DFT results

Formula  Symmetry  experiment  Theory  Result
melilite-type Ca₂Ge₂O₇Zn  -  -  HSE06  calculated smallest valence-to-conduction band separation at the same k-point 4.92 eV
HgCdAsBr  Pmma  -  HSE06  calculated smallest valence-to-conduction band separation at the same k-point 2.03 eV; calculated energy gap including spin-orbit interaction 2.02 eV
magnesium zinc sulfide Mg₃ZnS₄  Pmn2₁, No. 31  -  HSE06  calculated smallest valence-to-conduction band separation at the same k-point 4.29 eV
calcium gallium oxide Ca₂Ga₂O₅  Ima2, No. 46  -  HSE06  calculated smallest valence-to-conduction band separation at the same k-point 4.02 eV
ScAlO₃ (scandium aluminate)  R3̄, No. 148  -  HSE06  calculated smallest valence-to-conduction band separation at the same k-point 6.47 eV
Ca3Al2O6  R-3  -  HSE06  calculated smallest valence-to-conduction band separation at the same k-point 4.97 eV
sodium nickel oxide NaNi₂O₄  P2/m, No. 10  -  r2SCAN+U  calculated smallest valence-to-conduction band separation at the same k-point 0.58 eV
As₂GeIn₄Te  I4̄2m, No. 121  -  HSE06  calculated smallest valence-to-conduction band separation at the same k-point 0.33 eV; calculated energy gap including spin-orbit interaction 0.16 eV
bismuth tungsten oxide Bi₃WO₇  C2, No. 5  -  HSE06  calculated smallest valence-to-conduction band separation at the same k-point 1.42 eV
Mo₃Na₂O₁₆Te₃  C2, No. 5  band gap 2.95 eV  HSE06+D3  calculated smallest valence-to-conduction band separation at the same k-point 3.78 eV; calculated energy gap including spin-orbit interaction 3.65 eV; ρ 4.99 g/cm^3; formation energy ΔEcp relative to the most competing phases 12 meV/atom
barium copper telluride BaCu₂Te₂  Pnma, No. 62  -  r2SCANh  calculated smallest valence-to-conduction band separation at the same k-point 1.34 eV; calculated energy gap including spin-orbit interaction 1.19 eV; ρ 6.65 g/cm^3; formation energy ΔEcp relative to the most competing phases 3 meV/atom
CaCd2As2  P-3m1  -  HSE06  calculated smallest valence-to-conduction band separation at the same k-point 0.96 eV; calculated energy gap including spin-orbit interaction 0.85 eV
CdPo  F-43m  density 7.2 g/cm³ (sphalerite)  HSE06  calculated smallest valence-to-conduction band separation at the same k-point 0.14 eV; calculated energy gap including spin-orbit interaction 0.00 eV; ρ 6.92 g/cm^3; formation energy ΔEcp relative to the most competing phases -224 meV/atom
scheelite-type strontium chromate  -  SrCrO4 (P21/c): band gap 2.44 eV (powder, UV-visible diffuse reflectance)  HSE06  calculated smallest valence-to-conduction band separation at the same k-point 3.93 eV; calculated energy gap including spin-orbit interaction 3.85 eV
α-manganese orthogermanate  -  -  r2SCAN+U  calculated smallest valence-to-conduction band separation at the same k-point 1.88 eV
Ag₂BeSe₄Si  I4̄, No. 82  -  HSE06  calculated smallest valence-to-conduction band separation at the same k-point 2.48 eV; calculated energy gap including spin-orbit interaction 2.43 eV
Ba4Ta2O9  P63/m  -  HSE06  calculated smallest valence-to-conduction band separation at the same k-point 5.67 eV; calculated energy gap including spin-orbit interaction 5.64 eV; ρ 6.60 g/cm^3; formation energy ΔEcp relative to the most competing phases -32 meV/atom
BiSb3Te6  R-3m  BiSb3Te6 (alloy, R-3m): band gap 0.17 eV (FTIR absorption edge)  HSE06  calculated smallest valence-to-conduction band separation at the same k-point 0.52 eV; calculated energy gap including spin-orbit interaction 0.10 eV
strontium vanadium oxide SrV₄O₁₀  P1̄, No. 2  -  HSE06  calculated smallest valence-to-conduction band separation at the same k-point 2.01 eV; calculated energy gap including spin-orbit interaction 2.01 eV
Ca₂CdPSb  Cmc2₁, No. 36  -  HSE06  calculated smallest valence-to-conduction band separation at the same k-point 1.31 eV; calculated energy gap including spin-orbit interaction 0.94 eV
β-niobium oxynitride  -  NbON (P21/c): band gap 2.1 eV (film), optical gap 2.1 eV (at an unstated temperature, on a film)  HSE06  calculated smallest valence-to-conduction band separation at the same k-point 2.94 eV; calculated energy gap including spin-orbit interaction 2.81 eV; ρ 6.45 g/cm^3; formation energy ΔEcp relative to the most competing phases -24 meV/atom
ReSeTe  P1̄, No. 2  -  r2SCAN  calculated smallest valence-to-conduction band separation at the same k-point 1.15 eV
strontium tantalum oxide Sr₄Ta₂O₉  P3̄c1, No. 165  -  HSE06  calculated smallest valence-to-conduction band separation at the same k-point 5.78 eV
Sr₃SiO₅ (tristrontium silicate)  P4/ncc, No. 130  -  HSE06  calculated smallest valence-to-conduction band separation at the same k-point 5.51 eV; calculated energy gap including spin-orbit interaction 5.49 eV; ρ 4.63 g/cm^3; formation energy ΔEcp relative to the most competing phases 6 meV/atom
actinium tin iodide Ac₂SnI₂  R3̄m, No. 166  -  HSE06  calculated smallest valence-to-conduction band separation at the same k-point 0.90 eV; calculated energy gap including spin-orbit interaction 0.64 eV
zirconium tin oxide ZrSnO₄  P2/c, No. 13  -  HSE06  calculated smallest valence-to-conduction band separation at the same k-point 5.46 eV
barium thorium oxide Ba₂ThO₄  Pbam, No. 55  -  HSE06  calculated smallest valence-to-conduction band separation at the same k-point 4.69 eV; calculated energy gap including spin-orbit interaction 4.30 eV
potassium copper vanadium selenide K₂CuVSe₄  Fddd, No. 70  -  HSE06  calculated smallest valence-to-conduction band separation at the same k-point 2.10 eV
NaSbTe₂  R3̄m, No. 166  NaSbTe2 (alloy, Fm-3m): band gap 0.47 eV  r2SCAN+rVV10  calculated smallest valence-to-conduction band separation at the same k-point 1.24 eV
As₃Mg₂PSi₂  C2, No. 5  -  HSE06  calculated smallest valence-to-conduction band separation at the same k-point 1.80 eV
In3AlP4  I-42m  In3AlP4 (alloy, P63mc): band gap 2.05 eV (nanostructure, 300 K, cathodoluminescence)  HSE06  calculated smallest valence-to-conduction band separation at the same k-point 2.05 eV
NbO₅Sb  C2/c, No. 15  -  HSE06  calculated smallest valence-to-conduction band separation at the same k-point 4.22 eV